PW91 gives Mg3S2Se in P3m1 a calculated lowest direct bandgap of 2.665 eV.
GW (G0W0@PBE) predicts that cubic SrF2 in Fm-3m (biaxial ε_∥ = -0.8%, (110) plane) has a calculated lowest direct bandgap of 10.32 eV.
RPBE predicts that LaYCr2O6 in R3 (pressurized to 2.5 GPa) has a calculated lowest direct bandgap of 1.598 eV.
PBE+rVV10L predicts that ordered InTe0.5Se0.25S0.25 in P3m1 (biaxial ε_∥ = -2%, (0001) plane) has a calculated lowest direct bandgap of 0.252 eV.
In experiments on LaLuO3 (Pnma), the optical gap is 5.6 eV (at an unstated temperature, on a single crystal). HSE06 predicts that LaLuO3 in P3m1 has a calculated lowest direct bandgap of 6.002 eV.
PBEsol gives AlScGaN3 in I4mm a calculated lowest direct bandgap of 0.718 eV.
GW (G0W0@PBEsol) gives TiWO5 in I4mm (at 16 GPa) a calculated lowest direct bandgap of 2.380 eV.
HSE06@PBE gives Na3Cl2I in P-6m2 a calculated lowest direct bandgap of 3.513 eV.
Measurements on In0.5Ga0.5P (alloy, F-43m) find a band gap of 1.9 eV (295 K). LDA predicts that ordered In0.5Ga0.5P in Pmn2_1 has a calculated lowest direct bandgap of 0.888 eV.
r2SCAN predicts that Cd3SSeTe in Imm2 (lattice parameters set to Hg3SSeTe values) has a calculated lowest direct bandgap of 0.901 eV.
PBEsol gives delafossite YCuO2 in R-3m (-0.5% uniaxial strain along [0001]) a calculated lowest direct bandgap of 2.664 eV.
In the lab, unstrained Sr2MgWO6 (I4/m) shows a band gap of 3.6 eV (powder, diffuse reflectance). PBE0@PBE predicts that tetragonal Sr2MgWO6 (biaxial ε_∥ = -1.2%, (001) plane) has a calculated lowest direct bandgap of 5.515 eV.
HSE06 predicts that Sc2In3Al3N8 in Cmm2 has a calculated lowest direct bandgap of 2.628 eV.
HSE06@PBE predicts that BeZnS2 in P3m1 (biaxial ε_∥ = -3%, (0001) plane) has a calculated lowest direct bandgap of 4.090 eV.
Experiment gives PbSnO3 (Fd-3m) a band gap of 2.8 eV (powder, UV-vis diffuse reflectance). GW (G0W0@PBE) predicts that cubic perovskite PbSnO3 in Pm-3m has a calculated lowest direct bandgap of 3.732 eV.
HSE06@PBE gives Zr3GeO8 in Immm a calculated lowest direct bandgap of 3.845 eV.